Simulation summary

- ScTiPd6 (P4/mmm): hybrid DFT (HSE06) (remark: doubtful) density of states within about 0.2 eV of the Fermi level 0.186 states/eV per atom
- C1 Fe2 Ru1 Zn1 (P4/mmm), pressurized to 15 GPa: TM density of states within about 0.2 eV of the Fermi level 0.645 states/eV per atom, spin polarisation near the Fermi level -37.54 %, largest spin moment on one atom 1.847 μB
- Co2 Cr1 Cu1 O4 (C2/m): DFT-PBEsol density of states within about 0.2 eV of the Fermi level 0.244 states/eV per atom, spin polarisation near the Fermi level 15.38 %, largest spin moment on one atom 3.291 μB
- N3 Nb1 V1 Zr1 (Imm2), -2.4% biaxial strain parallel to (001): DFT-PBEsol density of states within about 0.2 eV of the Fermi level 0.492 states/eV per atom, largest spin moment on one atom 0.028 μB, energy relative to the unstrained cell 18.45 meV/atom, mean in-plane stress, positive in tension -12.76 GPa
- Lu2Pt2In (P4/mbm): rMS-RPBEl (remark: doubtful) density of states within about 0.2 eV of the Fermi level 0.464 states/eV per atom
- Mg5Y (P6/mmm): DFT-PBEsol density of states within about 0.2 eV of the Fermi level 0.558 states/eV per atom, energy relative to the Cmmm structure 67.23 meV/atom
- Nb2MnFeIr2Al2 (P-4m2), +0.75% biaxial strain in the (001) plane: MS1 density of states within about 0.2 eV of the Fermi level 0.193 states/eV per atom, spin polarisation near the Fermi level 85.89 %, largest spin moment on one atom 1.367 μB, energy relative to the unstrained cell 1.739 meV/atom, mean in-plane stress, positive in tension 2.730 GPa
- Co1 Ge1 Ni3 Si3 (R3), -1.5% biaxial strain parallel to (0001): hybrid DFT (HSE06) density of states within about 0.2 eV of the Fermi level 0.191 states/eV per atom, energy relative to the unstrained cell 5.370 meV/atom, mean in-plane stress, positive in tension -4.948 GPa
- Ag1 Co1 (R-3m), +1.6% biaxial strain parallel to (0001): DFT (LDA) density of states within about 0.2 eV of the Fermi level 1.227 states/eV per atom, mean Fermi velocity 3.063 10⁵ m/s, spin polarisation near the Fermi level -75.17 %, largest spin moment on one atom 1.684 μB, magnetocrystalline anisotropy (positive for an easy axis) -0.080 meV/atom, magnetocrystalline anisotropy per volume (positive for an easy axis) -0.956 MJ/m³
- Al1 Fe3 (I4/mmm): DFT-PBEsol density of states within about 0.2 eV of the Fermi level 0.905 states/eV per atom, spin polarisation near the Fermi level -40.75 %, largest spin moment on one atom 2.311 μB [expt.: Al1 Fe3 (ordered bcc, Fm-3m): ordered moment 2.14 μB (for Fe, Fe site with eight Fe neighbours)]
- Al2 La4 O1 (I4/mmm), in the La4Ga2O lattice: hybrid DFT (HSE06) density of states within about 0.2 eV of the Fermi level 0.539 states/eV per atom
- D019 Mn3Sn: r2SCAN+rVV10 density of states within about 0.2 eV of the Fermi level 0.771 states/eV per atom, spin polarisation near the Fermi level -51.24 %, largest spin moment on one atom 3.779 μB [expt.: ordered moment 3 μB (hexagonal, AB-stacked breathing kagome, for Mn, neutron diffraction)]
- Co1 O6 W1 Y2 (R-3): DFT (r2SCAN) (remark: doubtful: the run may have ended in a false, metastable or unconverged electronic or spin state) density of states within about 0.2 eV of the Fermi level 0.554 states/eV per atom, spin polarisation near the Fermi level 3.85 %, largest spin moment on one atom 0.410 μB
- Cu2 Dy1 Si2 (I4/mmm), uniaxial strain ε = +2% along [001]: MS-B86bl (remark: doubtful: the cells may be in different spin or electronic states, so their differences needn't come from the stated change) density of states within about 0.2 eV of the Fermi level 1.304 states/eV per atom, spin polarisation near the Fermi level -80.41 %, largest spin moment on one atom 4.554 μB [expt.: unstrained Cu2 Dy1 Si2 (I4/mmm): ordered moment 8.3 μB (for Dy)]
- As1 Cu1 Eu1 (I4_1md): DFT (r2SCAN) density of states within about 0.2 eV of the Fermi level 1.435 states/eV per atom, spin polarisation near the Fermi level 99.69 %, largest spin moment on one atom 6.473 μB [expt.: As1 Cu1 Eu1 (P63/mmc): ordered moment 6.95 μB (for Eu, at 1.5 K, by neutron diffraction, on a powder)]
- CuGaTe2 (Pm), +0.8% biaxial strain in the (001) plane: DFT (LDA) density of states within about 0.2 eV of the Fermi level 0.048 states/eV per atom
- β-MoB2 (R-3m): hybrid DFT (HSE06) density of states within about 0.2 eV of the Fermi level 0.244 states/eV per atom
- Co2 Sc2 Zr3 (C2/m): DFT (r2SCAN) density of states within about 0.2 eV of the Fermi level 1.082 states/eV per atom
- Ge2 Ru1 Tl3 Y3 (P-62m): optB88-vdW density of states within about 0.2 eV of the Fermi level 0.380 states/eV per atom
- Mo1 Nb2 Te6 (C2/m), +0.5% biaxial strain parallel to (100): r2SCAN+D3(BJ) (remark: doubtful) density of states within about 0.2 eV of the Fermi level 0.297 states/eV per atom
- Ta6WMo (I4/mmm), -0.5% biaxial strain in the (110) plane: DFT-PBEsol density of states within about 0.2 eV of the Fermi level 1.054 states/eV per atom, energy relative to the unstrained cell 1.022 meV/atom, mean in-plane stress, positive in tension -1.823 GPa
- Ag1 Ni1 Pd6 (P4/mmm), uniaxial strain ε = -0.5% along [001]: WC density of states within about 0.2 eV of the Fermi level 1.505 states/eV per atom, spin polarisation near the Fermi level -39.87 %, largest spin moment on one atom 0.788 μB
- PtTaNbTe6 (Cm), +3% biaxial strain in the (001) plane: optB86b-vdW density of states within about 0.2 eV of the Fermi level 0.299 states/eV per atom
- ordered Ta0.625Nb0.375 (P4/mmm), +0.75% biaxial strain parallel to (001): SOGGA density of states within about 0.2 eV of the Fermi level 1.426 states/eV per atom, mean in-plane stress, positive in tension 2.155 GPa